{"formula": "Ag2CdSiS4", "sg": "Pmn21", "case": "Na substituting for Cd, 1 in 4", "xc": "r2SCAN+D3(BJ)", "calculated largest energy gap near the Fermi level [eV]": 1.660, "calculated energy of the lowest unoccupied state relative to the highest occupied state [eV]": 0.000, "measured": "undoped Ag2CdSiS4 (Pmn21): band gap = 2.56 eV (powder, diffuse reflectance)"}
{"formula": "HfTaN2 (10-10) surface", "sg": "P-3m1, #164", "case": "10.3-Å-thick slab", "xc": "r2SCAN", "work function φ [eV]": 2.9}
{"formula": "SbSe", "sg": "C2/m", "case": "sheet, 3 layers", "xc": "r2SCAN+D3(BJ)", "average nearest-neighbor distance [Å]": 2.660, "separation of the outermost nuclei along the surface normal [Å]": 18.09, "mean interlayer d-spacing [Å]": 7.087}
{"formula": "InSbTe2", "sg": "R-3m, #166", "xc": "SevenNet-l3i5 (machine-learned potential)", "elastic stiffness constant C44 [GPa]": 21.29, "ν (Hill average)": 0.287}
{"formula": "Pd6Zn2B (111) surface", "sg": "Fm-3m, #225", "case": "13.7-Å-thick slab", "xc": "r2SCAN+D3(BJ)-ATM", "remark": "doubtful", "work function φ [eV]": 4.7}
{"formula": "ordered In3Ga6As1.5Sb6.5Bi", "sg": "Cm, #8", "case": "closely spaced impurity pair", "xc": "PBEsol", "remark": "doubtful: the reference from which the result counts may be unsound", "defect–defect interaction energy (negative if attractive) [eV]": -0.043}
{"formula": "SnCoGe (110) surface", "sg": "F-43m, #216", "case": "10.4-Å-thick slab", "xc": "HSE06", "calculated energy band gap [eV]": 0.0}
{"formula": "MgZrRuRh (110) surface", "sg": "F-43m, #216", "case": "8.9-Å-thick slab", "xc": "r2SCAN+D3(BJ)-ATM", "remark": "doubtful: it includes the strain energy of another functional's geometry", "specific surface energy [J m⁻²]": 2.2}
{"formula": "MgAg2GeSe4", "sg": "C2, #5", "xc": "PBEsol", "hole effective mass (harmonic mean over directions) [m_0]": 0.187, "50th-percentile optical transition energy [eV]": 3.714}
{"formula": "RuNi2Cu (110) surface", "sg": "P4/mmm, #123", "case": "7.3-Å-thick slab", "xc": "BEEF-vdW", "work function φ [eV]": 5.0}
{"formula": "Ti7As2S2", "sg": "Imm2", "case": "neutral S vacancy, 33-atom cell, from the pure elements", "xc": "PBEsol", "E_form [eV]": 4.9}
{"formula": "Cs2SiH6", "sg": "Fm-3m, #225", "case": "H(i)[0] defect, periodic cell with 36 atoms", "xc": "HISS", "calculated largest energy gap near the Fermi level [eV]": 2.708, "calculated energy of the lowest unoccupied state relative to the highest occupied state [eV]": 0.903, "total magnetic moment per cell [μB]": 1, "largest atomic spin magnetic moment [μB]": 0.046}
{"formula": "ZrCuAl", "sg": "P-62m, #189", "xc": "PBEsol", "bulk modulus B0 [GPa]": 133}
{"formula": "HfZrGe2", "sg": "Pmc21", "case": "Pb substituting for Ge (next to 2 Ge, 4 Hf and 3 Zr), 1 in 16", "xc": "optB88-vdW", "mean density of states in a window of roughly ±0.4 eV centred on EF [states/eV per atom]": 0.323}
{"formula": "Ti3C2Si", "sg": "P63/mmc", "case": "Ge substituting for C, 1 in 16", "xc": "r2SCAN+D3(BJ)-ATM", "substitutional energy [eV]": 4.2}
{"formula": "monoclinic ZnAs2", "case": "Hg(Zn) defect (site 2 of 2), 1/16 substitution", "xc": "HSE06", "calculated largest energy gap near the Fermi level [eV]": 0.884, "calculated energy of the lowest unoccupied state relative to the highest occupied state [eV]": 0.884, "measured": "undoped ZnAs2 (P21/c): band gap = 0.92 eV"}
{"formula": "PtAg", "sg": "Pmmn, #59", "xc": "PBEsol", "lattice constant a [Å]": 2.788, "cell length b [Å]": 4.691, "length of lattice vector c [Å]": 4.823, "crystallographic density Dx [g/cc]": 15.95, "average nearest-neighbor distance [Å]": 2.745, "minimum interatomic distance [Å]": 2.741}
{"formula": "HgGeSe", "sg": "Pmn21", "case": "(100) surface, 11.6 Å film", "xc": "PBEsol", "average nearest-neighbor distance [Å]": 2.627, "distance between the top and bottom atomic planes of the slab [Å]": 9.859, "minimum interatomic distance [Å]": 2.436}
{"formula": "Sc4HfRu (110) surface", "sg": "P4/mmm, #123", "case": "4.5-Å-thick slab", "xc": "r2SCAN", "average nearest-neighbor distance [Å]": 2.757, "distance between the top and bottom atomic planes of the slab [Å]": 2.235, "minimum interatomic distance [Å]": 2.570}
{"formula": "NbMoS4", "case": "2D form, +4% in-plane biaxial strain", "xc": "optB86b-vdW", "work function φ [eV]": 6.3}
{"formula": "IrSbTe (001) surface", "sg": "P213, #198", "case": "6.4-Å-thick slab", "xc": "HSE06", "calculated direct gap Eg,dir [eV]": 0.829}
{"formula": "ScRu2Bi", "sg": "Fm-3m, #225", "xc": "PBEsol+DMFT", "calculated energy band gap [eV]": 0.0}
{"formula": "Cu3AsS4", "sg": "P-43m, #215", "case": "Si(Cu) defect, 1/12 substitution", "xc": "r2SCAN", "mean density of states in a window of roughly ±0.4 eV centred on EF [states/eV per atom]": 0.365}
{"formula": "CoTiO3 (0001) surface", "sg": "R-3, #148", "case": "9.2-Å-thick slab", "xc": "PBEsol", "mean density of states in a window of roughly ±0.2 eV centred on EF [states/eV per atom]": 0.701, "spin polarization near the Fermi level [%]": -100, "largest atomic spin magnetic moment [μB]": 2.549}
{"formula": "AgZn2GaO4", "sg": "I-42m, #121", "case": "Ga(Ag)[0] defect, vs. pure elements, 32 atoms/cell", "xc": "HSE06", "remark": "doubtful: it includes the strain energy of another functional's geometry", "E_form [eV]": -0.1}
{"formula": "Ca2Co2SiN", "sg": "Immm, #71", "xc": "MACE-MPA-0 (machine-learned potential)", "V/N [A^3/atom]": 16}
{"formula": "Cs2Zn2STe2 (110) surface", "sg": "C2/m, #12", "case": "8.2-Å-thick slab", "xc": "r2SCAN+D4", "ionization potential [eV]": 4.0}
{"formula": "NaNiO2", "sg": "Pmmn, #59", "xc": "r2SCAN+rVV10", "V/N [A^3/atom]": 10, "measured": "NaNiO2 (C2/m): volume = 9.98 Å³/atom (diffraction)"}
{"formula": "NaB6C", "sg": "Amm2", "xc": "HSE12s", "hole effective mass (harmonic mean over directions) [m_0]": 0.426}
{"formula": "Mg3S2Se", "sg": "Immm, #71", "xc": "MVS", "calculated largest energy gap near the Fermi level [eV]": 3.400, "calculated energy of the lowest unoccupied state relative to the highest occupied state [eV]": 3.400}
{"formula": "TiMoReS6", "sg": "Cm", "case": "sheet, 1 layer", "xc": "rVV10", "mean density of states in a window of roughly ±0.2 eV centred on EF [states/eV per atom]": 0.222}
{"formula": "Fe4Co", "sg": "Fmmm", "case": "(010) surface, 4.0 Å film", "xc": "PBEsol", "mean density of states in a window of roughly ±0.2 eV centred on EF [states/eV per atom]": 1.076, "largest atomic spin magnetic moment [μB]": 2.679}